DFT results

[DFT-r2SCAN] tetragonal Rh2CuAl3 in P4/mmm: colour CIELAB (L*) = 81, colour CIELAB (a*) = 1, colour CIELAB (b*) = 13, colour CIELAB (C*) = 13
[r²SCAN+rVV10] triclinic C18H20Ag2N4O6S2 in P-1: electrons per atom (filled shells, Ag 4d) = 9.8, band centre from the valence band top (filled shells, Ag 4d) = -2.04 eV, electrons per atom (filled shells, C 2p) = 2.8, band centre from the valence band top (filled shells, C 2p) = -5.37 eV, electrons per atom (filled shells, O 2p) = 4.7, band centre from the valence band top (filled shells, O 2p) = -4.16 eV
[r²SCAN+rVV10] monoclinic Pb2P2Se6 (lead selenohypodiphosphate) in P2_1/c: gap slope with pressure = -45.0 meV/GPa, calculated gap slope with log volume = 1.62 eV, calculated least direct gap slope with log volume = 1.93 eV, hydrostatic bulk modulus = 35.9 GPa
[DFT-r2SCAN] tetragonal ScRh2B2 in I4/mmm: states at the Fermi level per eV per atom of its element (Sc 3d) = 0.60, states at the Fermi level per eV per atom of its element (Rh 4d) = 0.25, states at the Fermi level per eV per atom of its element (B 2p) = 0.23
[r²SCAN+rVV10] orthorhombic CsKCu2I4 in I222: calculated least direct gap = 2.81 eV, calculated band gap with spin-orbit coupling = 2.65 eV
[DFT-r2SCAN] rhombohedral Ba2Pt3SbO12 in R-3m: mean spins with what they induce (Pt) = 1 μB
[DFT-r2SCAN] Hf3N4 in Pnma: calculated least direct gap = 1.37 eV, calculated band gap with spin-orbit coupling = 1.37 eV [lab value: Hf3N4 (I-43d): band gap = 2.05 eV (soft X-ray absorption and emission spectroscopy)]
[DFT-HSE06] tetragonal LaEuH5 in I4_1md: calculated band gap = 0.00 eV
[r²SCAN+U] CeNiUO6 in P-31c: nearest neighbours (Ni–O) = 2.08 Å, nearest neighbours (U–O) = 2.08 Å, nearest neighbours (Ce–O) = 2.28 Å
[DFT-HSE06] tetragonal Rb2MnSiTe4 in I-42m: calculated band gap = 1.94 eV
[r²SCAN+rVV10] orthorhombic BaAg2Te2 in Pnma: density = 6.81 g/cm³
[DFT-r2SCAN] C14 CrBe2: bulk modulus = 123 GPa
[r²SCAN+U+rVV10] monoclinic EuMnI4 in P2/m: field gradient Vzz (Eu) = -4.45 ×10²¹ V/m², field gradient's asymmetry (Eu) = 0.08, quadrupole coupling size (Eu) = 97.2 MHz, highest NQR line (Eu) = 29.1 MHz, field gradient Vzz (Mn) = 0.62 ×10²¹ V/m², field gradient's asymmetry (Mn) = 0.61
[DFT-r2SCAN] rhombohedral Nb2CrCo3 in R-3m: plasma frequency = 1.80 eV, rms Fermi velocity = 1.37 ×10⁵ m/s, resistivity times mean free path = 22.7 ×10⁻¹⁶ Ω m², lowest plasma frequency = 1.74 eV, highest plasma frequency = 1.84 eV, resistivity times mean free path along best axis = 21.6 ×10⁻¹⁶ Ω m²
[r²SCAN+U+rVV10 shifted to the HSE06 gap] Na2PbMnCl6 in R3: onset of direct absorption at 1 per μm = 4.95 eV, calculated onset above band gap = 0.15 eV, onset of direct absorption at 10 per μm = 5.12 eV, direct absorption at 589 nm = 0.00 per μm, efficiency of an ideal solar cell 0.5 μm thick by direct absorption = 0.0 %
[r²SCAN+U] triclinic TlMn(SO4)2 in P-1: magnetic moment = 0.00 μB/atom
[DFT-r2SCAN] rhombohedral Tl2SrNb6Cl18 in R-3: mean Bader basin volume (Tl) = 32.1 Å³, mean Bader basin volume (Sr) = 19.4 Å³, mean Bader basin volume (Nb) = 13.8 Å³, mean Bader basin volume (Cl) = 27.8 Å³
[r²SCAN+rVV10] trigonal Ba2ZnCoO2Te2 in P3m1: magnetic moment = 0.00 μB/atom
[DFT-r2SCAN] orthorhombic Nb12SnSb3 in Pmmm: resistivity times mean free path along worst axis = 26.5 ×10⁻¹⁶ Ω m²
[r²SCAN+rVV10] monoclinic InBr2F in C2/m: energy above hull = 53 meV/atom, cohesive energy = 3.19 eV/atom, density = 4.33 g/cm³
[DFT-r2SCAN] tetragonal TaMn5Al4 in P4/mmm: mean Bader charge (Ta) = 0.18 e, mean Bader charge (Mn) = -0.37 e, mean Bader charge (Al) = 0.42 e
[DFT-r2SCAN] Na2Eu2Ti3O10 in I4/mmm: permittivity at 633 nm (ε1) = 3.7, permittivity at 633 nm (ε2) = 0.75
[DFT-r2SCAN] tetragonal NdPd2O4 in I4_1/a: wavelength (dip in reflectance) = 730 nm, reflectance (dip in reflectance) = 12 %
[DFT-r2SCAN] Li4CeSc3Se8 in R-3m: electron mass (in the ab plane) = 0.61 m_e, electron mass (along c) = 1.0 m_e